DFT results

| compound | space group | case | method | result | experiment |
|---|---|---|---|---|---|
| Hf1 Os2 | I4_1/amd | - | r2SCAN+rVV10 | average volume per atom 16 Å3/atom | - |
| Ge2 La1 Nb2 | I4/mmm | - | DFT (PBEsol) | crystallographic density D_x 7.71 g/cm^3; decomposition energy ΔE_d (compound minus competing phases) 21 meV/atom; DOS(E_F) 0.36 per eV per atom | - |
| InO(OH) | Pmn21 | - | HSE06 hybrid DFT | computed bandgap 3.5 eV | optical gap = 3.7 eV (at an unstated temperature, by diffuse reflectance, on a powder) |
| Bi2 Co1 Ti4 | I4/mcm | - | r2SCAN, from the optical spectrum | ħω_p (Drude) 1.36 eV | - |
| Ba1 Bi2 Pb2 | I4/mmm | (105) slab | r2SCAN+rVV10 | E_vac − E_F 3.7 eV | - |
| In1 Li4 O6 Sb1 | C2 | - | a fit to the RPA's screening (on r2SCAN's bands) | screening parameter μ 1.42 Å⁻¹ | - |
| ordered Mg0.8Cd0.2Se | Cmc2_1 | (310) slab | r2SCAN meta-GGA | surface energy σ 0.5 J/m2 | - |
| wurtzite-derived Zn2PN3 | - | temperature: 300, grain: 20, mass of: P, mass: 65.4 | Boltzmann equation in r2SCAN, with P's mass set to 65.4 | r2SCAN Boltzmann-transport lattice thermal conductivity κ_lat at 300 K, averaged over x, y and z, with the mass of one element artificially changed 30.69 W m-1 K-1; largest eigenvalue of κ_lat (r2SCAN, phonon BTE, T = 300 K, one element's mass altered) 34.00 W m-1 K-1; κ_lat along the lowest-conductivity axis (T = 300 K, BTE, r²SCAN, mass of one atomic species changed) 28.24 W m-1 K-1; r2SCAN-BTE phonon thermal conductivity anisotropy factor (highest/lowest direction) at 300 K after changing the atomic mass of one element 1.20; orientationally averaged lattice thermal conductivity κ_l at 300 K with monoisotopic elements and mass substitution on one species (Peierls–Boltzmann equation, r2SCAN) 31.77 W m-1 K-1; mean fractional linewidth ⟨Γ/ω⟩ at T = 300 K from the phonon BTE (r2SCAN, one element assigned a different mass) 1.20 % | - |
| Cu2 La4 O1 | C2/m | (001) slab | r2SCAN+rVV10 | surface energy σ 1.1 J/m2 | - |
| Cu2 Li1 Se2 | P-4m2 | - | r2SCAN meta-GGA | r2SCAN electron-phonon resistivity at 300 K in the lowest-resistivity direction 27.49 μΩ·cm; ρ_max/ρ_min over crystal directions in r2SCAN 11.71; Ziman resistivity ρ_e-ph at T = 77 K 6.96 μΩ·cm; r2SCAN phonon-limited TCR at 300 K 0.357 % per K; Drude relaxation time at 300 K (r2SCAN) 17.1 fs; r2SCAN plasma frequency 2.69 eV | - |
| CuNbO3 | C2/m | - | r2SCAN meta-GGA | modulus of rigidity (G) 25 GPa; Young's modulus 65 GPa | - |
| In1 S3 Sc1 | I4_1/amd | - | an optimally tuned hybrid with spin-orbit coupling | computed bandgap 2.9 eV | - |
| Be4 Co1 | I4/m | - | OFR2 | average volume per atom 8 Å3/atom | - |
| Fe3 Nb1 O14 Si2 Sr3 | P321 | - | r2SCAN+U | enthalpy of formation -2.8 eV atom⁻¹ | - |
| Ba3 Mg1 O9 Re2 | P-3m1 | - | r2SCAN meta-GGA | computed minimum direct band gap 0.17 eV | - |
| C1 Hf2 N1 | R-3m | - | optB86b-vdW | crystallographic density D_x 13.22 g/cm^3; decomposition energy ΔE_d (compound minus competing phases) 9 meV/atom; DOS(E_F) 0.23 per eV per atom | - |
| C1 N3 Ti4 | Pm-3m | - | linear response in r2SCAN | electron-phonon coupling constant 0.58 | - |
| CuAl2-type FeGe2 | - | - | r2SCAN meta-GGA | average volume per atom 14 Å3/atom | - |
| Ag2 Cd1 Ge1 Se4 | Pna2_1 | - | G₀W₀@r2SCAN, with spin-orbit coupling where it matters, averaged at 300 K, over all directions | G0W0 avg. electron mass m* 0.115 m0 | - |
| In1 La1 O3 | P6_3cm | - | HSE06 hybrid DFT | computed bandgap 3.6 eV | - |
| H1 Mn1 Ni1 O3 | Cmc2_1 | - | r2SCAN meta-GGA | highest longitudinal piezoelectric charge constant 2.8 pC/N; e_33,max 0.39 C/m²; max. clamped-film piezoelectric constant e31,f 0.39 C/m²; hydrostatic charge constant (d_h) 0.8 pC/N; minimum principal converse piezoelectric coefficient d with the field along the polar axis -1.69 pC/N; maximum shear piezoelectric coefficient 3.7 pC/N | - |
| Ca1 Sr1 Tl1 | Pnma | (201) slab | DFT (PBEsol) | surface energy σ 0.6 J/m2 | - |
| Hf5Sn3 | P63/mcm | (10-10) surface | r2SCAN meta-GGA | surface energy σ 1.6 J/m2 | - |
| double perovskite Ba2HoNbO6 | - | - | r2SCAN0 | crystallographic density D_x 7.06 g/cm^3; decomposition energy ΔE_d (compound minus competing phases) -76 meV/atom | - |